L12 Pd₃Ti was studied in GGA-PBE, where its V/N equals 15.1 Å³/atom. In the lab, it shows a volume of 13.94 Å³/atom (diffraction).